formula, symmetry, system, theory, result, experiment
Nb2WMoS8, Cm, -1.5% uniaxial strain along [001], PBE+D3(BJ), lattice parameter a 24.46 Å; unit-cell parameter b 3.243 Å; cell parameter along the c axis 5.518 Å; theoretical density 5.620 g/cm^3; ⟨d_NN⟩ 2.412 Å; shortest S–neighbor distance in the first coordination shell 2.397 Å, -
hcp scandium, P63/mmc, -, GGA-PBE, lattice parameter a 3.320 Å; cell parameter along the c axis 5.164 Å; theoretical density 3.029 g/cm^3; ⟨d_NN⟩ 3.216 Å, "a = 3.31, c = 5.26 Å (hcp, 298 K), density = 3 g/cm³ (α, 300 K)"
tetragonal Sr2NbTiO6, P4/mmm, uniaxial strain ε = -0.8% along [001], GGA-PBE, lattice parameter a 4.012 Å; cell parameter along the c axis 7.952 Å; theoretical density 5.346 g/cm^3; ⟨d_NN⟩ 2.142 Å; shortest O–neighbor distance in the first coordination shell 1.977 Å; first-shell O bond distance (max.) 2.006 Å, -
sinoite (disilicon dinitride oxide), -, uniaxial strain ε = +1% along [010], GGA-PBE, lattice parameter a 8.942 Å; unit-cell parameter b 5.603 Å; cell parameter along the c axis 4.892 Å; theoretical density 2.715 g/cm^3; ⟨d_NN⟩ 1.677 Å; shortest Si–neighbor distance in the first coordination shell 1.639 Å, "Si2N2O (Cmc21): a = 8.871, b = 5.491, c = 4.85 Å (diffraction, on the paper's own axes); unstrained Si2N2O (sinoite, Cmc21): density = 2.84 g/cm³ (calculated from X-ray cell)"
brownmillerite Sr2In2O5, -, -, r²SCAN, lattice parameter a 15.89 Å; unit-cell parameter b 6.079 Å; cell parameter along the c axis 5.846 Å; theoretical density 5.702 g/cm^3; ⟨d_NN⟩ 2.169 Å; shortest Sr–neighbor distance in the first coordination shell 2.487 Å, "a = 15.84, b = 6.049, c = 5.81 Å (diffraction, on the paper's own axes)"
tetragonal V3Ir5C2, P4/mbm, -, GGA-PBE, lattice parameter a 9.591 Å; cell parameter along the c axis 2.767 Å, -
In5Al3N8, C2/m, C2/m order with 50% unlike pairs, r²SCAN, lattice parameter a 10.95 Å; unit-cell parameter b 6.292 Å; cell parameter along the c axis 5.431 Å; theoretical density 7.214 g/cm^3; ⟨d_NN⟩ 2.163 Å; interaxial angle β in the conventional cell 109.3 °, -
orthorhombic InGaPAs, Pmm2, under biaxial strain of -1% in the (100) plane, GGA-PBE, lattice parameter a 4.137 Å; unit-cell parameter b 4.097 Å; cell parameter along the c axis 5.821 Å; theoretical density 4.888 g/cm^3; ⟨d_NN⟩ 2.475 Å; shortest P–neighbor distance in the first coordination shell 2.433 Å, -